Crystal; Space group; Case; measured; Theory; Remark; Atomic volume [A^3/atom]
CoRu3Si4; Pm; uniaxial strain ε = +0.75% along [100]; -; PBE; -; 13.3
ordered CdS0.5Te0.5; C2/m; -; -; PET-OMat-S (machine-learned potential); -; 25.1
C2Ca3Sn2Zr3; P-4m2; -0.5% biaxial strain parallel to (100); -; SevenNet-0 (machine-learned potential); -; 20.9
15R-zinc(II) sulfide; -; uniaxial strain ε = -2.4% along [11-20]; unstrained ZnS (15-layer polytype, R3m): volume = 19.85 Å³/atom (diffraction); Stillinger-Weber (force field); -; 19.6
CoFe; P-3m1; -; CoFe (Pm-3m): volume = 11.66 Å³/atom (diffraction); PBEsol; doubtful; 10.2
N3TaW2; P-6m2; +2% biaxial strain parallel to (0001); -; PBE; -; 10.8
RuW; P-6m2; -; -; r2SCAN; -; 14.7
F6Na3Tl; Fm-3m; -; -; PBEsol; -; 16.0
ordered Ga0.75Al0.25N; P-43m; +2% biaxial strain parallel to (110); -; GFN1-xTB (tight binding); -; 13.1
ordered ZnS0.5Se0.5; P-4m2; +1% biaxial strain parallel to (001); -; LAK; -; 22.1
PbSi3; R3m; -; -; PBEsol; -; 24.3
wurtzite Si0.5Ge0.5; P6_3mc; -; -; r2SCAN; -; 21.3
Mo2NbS8W; Imm2; +1% biaxial strain parallel to (010); -; GFN1-xTB (tight binding); doubtful: it relaxed to a cell whose proportions differ from the given one's by over 8%; 17.4
IrPtSi2; P2_1/m; -0.75% biaxial strain parallel to (100); -; PBEsol; -; 14.4
zircon-type thulium orthovanadate; -; -; volume = 12.66 Å³/atom (diffraction); PBE; -; 13.4
O6PbSr2Ti; P4/mmm; P = 6 GPa; -; PBE; -; 13.4
Pt3NiSi4; Pmc21; +1.5% biaxial strain in the (001) plane; -; PBE; -; 14.8
ordered Mg0.5Zn0.5O; P-6m2; uniaxial strain ε = +0.8% along [0001]; -; revPBE+D3(BJ); -; 11.4
Cu9Ni; P-6m2; -; -; PBEsol; -; 11.2
Au2Hf; I4/mmm; -; -; PBE; -; 18.7
CaSnS3; P4mm; -; -; PBE; -; 27.1
AsH2INa2; Pm; -; -; PBEsol; -; 20.3
ordered GaP0.6As0.4; R3m; -; -; CHGNet 0.3.0 (machine-learned potential); -; 21.8
rocksalt hafnium mononitride; Fm-3m; -1.5% biaxial strain parallel to (001); unstrained HfN (Fm-3m): volume = 11.53 Å³/atom (diffraction); MACE-MPA-0 (machine-learned potential); -; 11.4